[HSE06@PBE] indium phosphide, thin (110)-oriented layer, ca. 8 Å thick, outermost phosphorus exchanged for nitrogen: electron affinity (EA) = 5.07 eV
[PBE+SOC] trigonal In₃PSb₂ (P3m1), substitutional Te impurity at the Sb site (site 1 of 2), substitution level 1/8: electronic density of states near the Fermi level (within about 0.4 eV) = 0.129 states/eV per atom
[DFT (PBEsol)] PtHgSn (F-43m), (110) surface, 9.1 Å film: electronic density of states near the Fermi level (within about 0.2 eV) = 0.487 states/eV per atom
[DFT (r2SCAN)] rhombohedral ordered HgS₀.₅Te₀.₅(112̄0) (R3m), 8.8-Å-thick slab: electron affinity (EA) = 4.40 eV
[DFT-LDA] orthorhombic ordered Mg₂Ge₀.₅Si₀.₅O₄ (Ima2): calculated largest gap near E_F = 3.332 eV, calculated HOMO-LUMO gap = 3.332 eV
[DFT (r2SCAN)] TaNb3As2P2 (Pmm2), S substituting for P (next to 6 Nb), 25% S: electronic density of states near the Fermi level (within about 0.4 eV) = 0.299 states/eV per atom
[DFT (PBEsol)] InAl2N3 (P3m1), neutral N vacancy (site 3 of 6), 48-atom cell: calculated largest gap near E_F = 0.993 eV, calculated HOMO-LUMO gap = 0.000 eV
[DFT-LDA] tetragonal SiGe₂N₄ (I4̄2d), neutral vacancy on the Si sublattice, 28-atom cell, chemical potentials of the pure elements (remark: doubtful: it includes the strain energy of another functional's geometry): defect formation enthalpy ΔH_f = 11.17 eV
[PBE+D3] tetragonal ZnBi₂S₄ (I4̄2d): electron effective mass = 0.37 m₀
[rev-vdW-DF2] monoclinic Sb₃Al₃P₂As₄ (Cm): enthalpy of formation = -0.16 eV atom⁻¹
[DFT (PBEsol)] rhombohedral ordered In₀.₈Al₀.₂As(112̄0) (R3m), 8.5-Å-thick slab: γ_surf = 0.55 J/m²
[DFT (PBE)] fluorite CdF2 (Fm-3m): calculated E_g = 3.07 eV [experiment: band gap 8.0 eV (approximate value)]
[r2SCAN+D3(BJ)] Ag3SnP7 (P21/m) (remark: doubtful): calculated minimum direct energy gap = 0.883 eV
[DFT (PBE)] C15 Fe₂Lu, substitutional Ni impurity at the Fe site, substitution level 1/16: unit-cell parameter a = 7.156 angstrom, mean dopant–neighbour distance over the 6 closest atoms = 2.563 angstrom, per-atom volume change ΔV/V_0 = 0.673 %
[DFT (PBEsol)] FeNi, thin (101)-oriented layer, thickness ≈ 10 Å, indexed as {111} in the underlying cubic cell: electronic density of states near the Fermi level (within about 0.2 eV) = 0.907 states/eV per atom, spin polarisation near the Fermi level = -62.90 %, largest local spin magnetic moment μ_spin = 2.840 μ_B
[DFT-LDA] tetragonal ordered Rb₀.₅Na₀.₅F(110) (P4/mmm), 10.6-Å-thick slab: γ_surf = 0.13 J/m²
[HSE06@PBE] tetragonal GaInTe₅(100) (I4̄), 11.9-Å-thick slab: calculated E_g = 1.65 eV
[DFT (PBE)] YTlGe (Cmcm): electronic density of states near the Fermi level (within about 0.2 eV) = 0.502 states/eV per atom
[DFT (r2SCAN)] trigonal ordered Mg₀.₅Zn₀.₅O(112̄0) (P3m1), 4.9-Å-thick slab: VBM depth below vacuum = 5.83 eV
[DFT (PBEsol)] trigonal TiGeCSi(112̄0) (P3m1), 7.3-Å-thick slab: mean nearest-neighbour distance = 2.040 angstrom, film thickness (nucleus to nucleus) = 7.181 angstrom, minimum distance between any two atoms = 1.858 angstrom
[HSE06@PBE] rhombohedral ordered Cd₀.₅Zn₀.₅Se(112̄0) (R3m), 6.2-Å-thick slab: calculated E_g = 2.50 eV [experiment: bulk Cd0.5Zn0.5Se (alloy, F-43m): band gap 2.1 eV (experimental value quoted from Adachi's 2009 compilation)]
[optB88-vdW] MoSeTe, sheet (remark: doubtful): VBM depth below vacuum = 5.07 eV
[rev-vdW-DF2] rhombohedral GeSb₂Se₂Te₂ (R3m): electron effective mass = 0.14 m₀
[SevenNet-l3i5 (machine-learned potential)] tetragonal Nb₂Ti₂CN₃ (I4/mmm), substitutional O impurity at the N site (next to 2 Nb and 4 Ti), substitution level 1/12: substitution energy E_sub = -1.36 eV